First-principles data

PBEsol run on Ag2Au2SnPbO4 (space group C2), +0.5% biaxial strain in the (001) plane finished: atomic volume = 16.8 Å^3/atom
r2SCAN run on alpha-quartz SiO2 (space group P3221), +1% biaxial strain in the (0001) plane finished: atomic volume = 12.8 Å^3/atom [measured: unstrained SiO2 (P3121): volume 12.58 Å³/atom (diffraction)]
PBEsol run on tetragonal ordered GaAs0.4Sb0.6 (space group No. 119) finished: atomic volume = 26.1 Å^3/atom
LDA run on tetragonal Mg2Mn2SeTe3 (space group No. 115) (remark: not the ground state) finished: atomic volume = 29.7 Å^3/atom
PET-MAD-S 1.6 (machine-learned potential) run on trigonal Pb5SnSe3Te3 (space group No. 156) finished: atomic volume = 32.0 Å^3/atom
r2SCAN+rVV10 run on orthorhombic GeClI (space group No. 62) finished: atomic volume = 30.2 Å^3/atom
BEEF-vdW run on Ca2AlSi3 (space group Imm2) finished: atomic volume = 21.2 Å^3/atom
TPSS run on rock-salt TiC (space group Fm-3m) finished: atomic volume = 10.2 Å^3/atom [measured: volume 10.13 Å³/atom (diffraction)]
r2SCAN+rVV10 run on tetragonal Y3PtNi2 intermetallic (space group No. 123) finished: atomic volume = 19.6 Å^3/atom
PET-MAD-S 1.6 (machine-learned potential) run on orthorhombic SrScPt2Zn intermetallic (space group No. 22) finished: atomic volume = 21.2 Å^3/atom
MACE-MPA-0 (machine-learned potential) run on tetragonal MgNi2Al intermetallic (space group No. 123), +1.5% [110] uniaxial strain finished: atomic volume = 13.1 Å^3/atom
PBEsol run on rhombohedral GaAl4P4Bi (space group No. 160) finished: atomic volume = 22.2 Å^3/atom
Stillinger-Weber (force field) run on orthorhombic Cd4HgSe2Te3 (space group No. 44) finished: atomic volume = 31.3 Å^3/atom
HSE06 run on trigonal W4Nb2C3Si3 (space group No. 156) finished: atomic volume = 12.8 Å^3/atom
HSE06 run on Y4InGa3Se2 (space group Pm) finished: atomic volume = 23.2 Å^3/atom
PET-OMAD-S (machine-learned potential) run on beta-gallia finished: atomic volume = 10.6 Å^3/atom [measured: volume 10.44 Å³/atom (273 K, diffraction)]